Volume: calculated and measured

### Ba6Lu2W3O18 (R-3m)
| source | value | notes |
|---|---|---|
| r2SCAN | 14.57 Å³/atom | calculated |
| HSE06 | 14.56 Å³/atom | calculated |
| lab | 14.50 Å³/atom | diffraction |

### C8H10 (Pbca)
| source | value | notes |
|---|---|---|
| PET-OMat-S+D3(BJ) (machine-learned potential) | 9.425 Å³/atom | calculated |
| LDA | 8.122 Å³/atom | calculated |
| lab | 9.77 Å³/atom | 150 K, diffraction |

### HgS (P3121)
| source | value | notes |
|---|---|---|
| HSE06 | 27.29 Å³/atom | calculated |
| PBE | 21.03 Å³/atom | calculated |
| PBEsol | 20.59 Å³/atom | calculated |
| SevenNet-l3i5 (machine-learned potential) | 22.1 Å³/atom | calculated |
| LDA | 19.96 Å³/atom | calculated |
| PET-OMAD-S (machine-learned potential) | 20.39 Å³/atom | calculated |
| optB88-vdW | 21.97 Å³/atom | calculated |
| rev-vdW-DF2 | 21.33 Å³/atom | calculated |
| lab | 23.55 Å³/atom | diffraction |

### Pb7Bi4Se13 (C2/m)
| source | value | notes |
|---|---|---|
| r2SCAN+D3 | 29.14 Å³/atom | calculated |
| PBE+D3 | 28.88 Å³/atom | calculated |
| vdW-DF-cx | 28.81 Å³/atom | calculated |
| r2SCAN | 29.84 Å³/atom | calculated |
| PBE | 30.44 Å³/atom | calculated |
| LDA | 27.57 Å³/atom | calculated |
| HSE06 | 29.64 Å³/atom | calculated |
| PBE0 | 29.8 Å³/atom | calculated |
| lab | 28.43 Å³/atom | 100 K, diffraction |
| lab | 28.80 Å³/atom | 300 K, diffraction |